{"compound": "cubic calcium difluoride", "system": "oxygen-for-fluorine substitution, 1 in 32", "method": "DFT (PBEsol)", "remark": "doubtful", "maximum spin magnetic moment on a single atom [μB]": 0.789}
{"compound": "monoclinic iron thiophosphate (FePS3)", "space_group": "C2/m", "method": "DFT-LDA", "remark": "doubtful: the moment doesn't fit the electron count, so bands are partly filled on this k-mesh", "maximum spin magnetic moment on a single atom [μB]": 2.865, "experimental value": "ordered moment 4.52 μB (monoclinic layered, single crystal, for Fe, 2 K, single-crystal neutron diffraction)"}